Simulation summary

DFT-r2SCAN gives Na4AlHfSi2O8(PO4) (Cc, #9) a volumetric mass density of 3.78 g cm⁻³, an E_compound − E_competing phases of 40 meV per atom and an atomisation energy per atom of 5.75 eV atom⁻¹.
r2SCANh predicts that Y7V8MoO32 (C2, #5) has a heat of formation of -3.13 eV atom⁻¹.
DFT-r2SCAN gives Hf3Pd3Al2 (P6_3/mcm, #193) an equilibrium crystal shape (ECS) elongation of 1, a Wulff shape flatness of 1, a proportion of the equilibrium particle surface occupied by the dominant facet type of 26 %, an average surface energy of the equilibrium crystal shape of 1.909 J/m², a 5 nm particle formation energy of -0.487 eV atom⁻¹ and a Wadell sphericity of the Wulff polyhedron of 0.97.
DFT-r2SCAN gives orthorhombic MgGeN2 (Pna2_1, #33) a calculated band gap of 3.35 eV. When MgGeN2 (Pna21) is measured, the band gap is 4.28 eV (film, optical transmittance).
DFT-r2SCAN gives VNi7Si16 (Fm-3m, #225) a volume of 13.3 A^3/atom.
DFT-r2SCAN gives Ni8Ga (I4/mmm, #139) a maximum on-site magnetic moment of 0.62 μ_B, a net magnetization of 0.50 T, an absolute spin polarisation at the Fermi level of 61 % and a FM stabilisation energy against the most favourable competing order of 30 meV per magnetic atom.
DFT-HSE06 gives Ag16BiAl7B8O32 (I-4) a net magnetization of 0.00 μB/atom.
DFT-HSE06 predicts that ordered Mg0.5Cd0.5Te (Pmn2_1, #31) has a calculated band gap of 2.34 eV.
the study of adsorption in BEEF-vdW (on RPBE's structures) predicts that rock-salt NbC(100) surface (Fm-3m, #225) has a BEEF-vdW ensemble spread of the H* binding energy of 0.09 eV, a BEEF-vdW ensemble spread of the N* binding energy of 0.12 eV and a BEEF-vdW error estimate for the adsorption energy of hydrogen relative to that of nitrogen of 0.07 eV.
r2SCAN+rVV10 predicts that chalcopyrite CdGeAs2 has an incompressibility of 64 GPa. Experimentally, it has a bulk modulus of 69.9 GPa (from the measured elastic constants of Hailing et al. 1982).
DFT-r2SCAN gives LaSb3O9(100) surface (Cmcm, #63) an IP of 7.11 eV.
DFT-r2SCAN gives LaMg3Ru (Pnma, #62) a volumetric mass density of 4.47 g cm⁻³, an E_compound − E_competing phases of 28 meV per atom, an atomisation energy per atom of 3.23 eV atom⁻¹ and a DOS at EF of 0.64 per eV per atom.
r2SCAN0 predicts that PbZr15O32 (P1, #1) has a volumetric mass density of 6.46 g cm⁻³ and an E_compound − E_competing phases of 19 meV per atom.
DFT-r2SCAN gives Ag2CdO4 (I4_1/amd, #141) a heat of formation of -0.35 eV atom⁻¹.
DD-r2SCANH predicts that pyrochlore Tb2Sn2O7 (remark: 4f levels left out) has a DD-r²SCANH Eg(min. direct) − Eg(fundamental) of 0.00 eV.
DFT-HSE06 gives Sr2CuO2Br (R-3m, #166) a calculated band gap of 4.20 eV.